Computed values

r²SCAN, against HSE06's band edges run on Zn₂Al₂Se₅ (space group P2₁), As_Se defect finished: donor ionization energy ΔE_D from the conduction band edge = 2.62 eV, acceptor charge transition level referenced to the VBM = 0.65 eV, deepest defect level measured from the nearest band edge = 0.65 eV, peak emission energy E_em of the defect = 1.98 eV, classical energy barrier to non-radiative capture at the defect = 2.18 eV
r²SCAN run on Ti8Al2Pb3N4 (space group Pm), (001) surface finished: surface energy γ = 0.03 J m⁻²
r²SCAN run on Pb₃O₄ (space group P4₂/mbc) finished: ε_∞ (r2SCAN) = 5.26
r²SCAN run on ZrTiAl6 (space group P4/mmm) finished: bulk modulus = 112 GPa
r²SCAN run on Sr4Pb4FeAl3V4O24 (space group P-43m) finished: magnetization M = 0.00 μB/atom
r²SCAN+rVV10 run on Nb₅SbSe₃ (space group P2₁/c), no spin finished: E_form = -0.70 eV/atom
r²SCAN run on ordered Ba₀.₅Sr₀.₅Cu₂Te₂ (space group P2₁/m) finished: volume per atom = 25.2 Å³ per atom
r²SCANh run on CuZn₂₃O₂₄ (space group C2/m) finished: volume per atom = 9.6 Å³ per atom
r²SCANh run on TcIn7Ga24P32 (space group P-43m) finished: calculated E_g (with SOC) = 1.54 eV, theoretical density = 4.36 g/cm^3, energy relative to competing phases = 53 meV/atom
r²SCAN+U run on wakefieldite (YVO₄) finished: bulk modulus = 139 GPa [experiment: bulk modulus = 130 GPa (powder, high-pressure X-ray diffraction in nitrogen)]
r²SCAN run on AlB2-type TaB2 (space group P6/mmm), (11-22) surface finished: workfunction = 4.29 eV [experiment: TaB2 (P6/mmm): work function = 4.09 eV (298 K)]
PET-OMat, by classical dynamics at 300 K run on Li₄Hg₂₉Mn₂Se₃₂ (space group Cmm2), temperature: 1200 finished: linear CTE at 300 K (MD, universal potential) = 12.0 ×10⁻⁶ K⁻¹